Crystal, Space group, System, Functional, Result, observed
monoclinic Zn6SSe5, "Cm, #8", -, HSE06@PBE, calculated minimum vertical band gap 2.387 eV, -
cubic CuZr, "Pm-3m, #221", under biaxial strain of +1% in the (111) plane, PBEsol, cell length a 3.238 Å; ρ 7.574 g/cm^3; average nearest-neighbour interatomic distance 2.767 Å; shortest Cu–neighbor distance in the first coordination shell 2.767 Å; largest Cu–ligand distance in the first coordination shell 2.816 Å; relative change in the (111) interplanar spacing -0.986 %, "unstrained CuZr (amorphous, metallic glass): density = 7.33 g/cm³; unstrained CuZr (Pm-3m): a = 3.256 Å (reference value quoted for comparison with XRD)"